Formula  Symmetry  Case  Method  Remark  Theoretical bandgap energy [eV]  lab value
LaPtP  P-6m2, no. 187  -  PBEsol  -  0.00  -
InAlPAs  P3m1, no. 156  -  LDA+SOC  -  0.58  -
Li2O  P42/mnm  +2% biaxial strain in the (001) plane  HSE06  -  4.88  unstrained Li2O (Fm-3m): band gap = 8.0 eV (single crystal)
TaSn  Cmmm  -  HSEsol  -  0.00  -
Ga2BP3  P3m1, no. 156  under uniaxial strain of +1.2% in the [0001] direction  HSE06  -  1.58  -
Te  Pm-3m, no. 221  external pressure of 3 GPa  HSE06  -  0.00  Te (P3121) at ambient pressure: band gap = 0.33 eV (0 K, direct)
InGa3P4  Pm  -  PBE0  -  2.51  -
Zr2SnS6  C2/m, no. 12  -  HSEsol+SOC  -  1.37  -
CdHg3Se2Te2  Cmm2, no. 35  using the MgHg3Se2Te2 cell parameters  revPBE0  doubtful: the run may have ended in a false, metastable or unconverged electronic or spin state  0.43  -
TaNbAl4  F-43m, no. 216  -  HSE06  -  0.00  -
As4Se3  Pnma, no. 62  -  TASK  -  2.07  -
Cs3KS2  P-4m2, no. 115  -  DD-PBE0  -  3.87  -
Ag2CdS4  I4_1/a, no. 88  -  PBE0  -  1.12  -
PtZn2  P-3m1  on the lattice of PtAu2  r²SCAN+rVV10+SOC  -  0.00  -
Zr2SnPtS8  P3m1, no. 156  using the Ti2SnPtS8 cell parameters  HSE06  -  1.08  -
Ca2ZnHgAs2  Cm, no. 8  -  HSE06  -  0.99  -
SrOBr  C2/m, no. 12  -  HSE06+D3  -  5.05  -
Ga5As3Se3  Pmm2, no. 25  using the Ga5P3Se3 cell parameters  HLE17  -  0.96  unstrained Ga2.5As1.5Se1.5 (alloy, sphalerite, F-43m): band gap = 1.6 eV (conductivity and Hall vs temperature)
Al2NP  R3m, no. 160  under biaxial strain of -1.2% in the (0001) plane  HSE06+D3(BJ)  -  0.20  -
HfZr2TiO8  Cmm2, no. 35  -  HSE06  -  4.21  -
antiperovskite K3OI  -  -  PBEsol  -  1.08  -
SrMgSe2  R-3m  +1.5% biaxial strain in the (0001) plane  HSE06  -  3.00  -
La2Mn2O3Te2  I4/mmm, no. 139  using the La2Mn2O3Se2 cell parameters  r2SCAN  -  0.68  -
CaZnGa2  Cmcm, no. 63  -  LDA (VWN)  -  0.00  -
CaMg3Te4  Pm-3m  -  HSE06  -  0.86  -
hexagonal GaS  -  -  PBE0-1/3  -  3.71  band gap = 2.55 eV (derivative of transmittance and reflectance spectra)
KLiMg3O4  Cm  -  HISS  -  6.11  -
LiPd2In  Fm-3m, no. 225  -  r²SCAN+D3(BJ)-ATM  -  0.00  -
TaNiB  Cmcm, no. 63  -  PBEsol  -  0.00  -
BaAu2AgZn2  P-3m1  -  HSE06  -  0.00  -
Y2ZrN3  C2/m, no. 12  -  HSE06  -  0.00  -
Mg2HfTiO6  R3  +1.5% uniaxial strain along [0001]  HSE06  -  5.33  -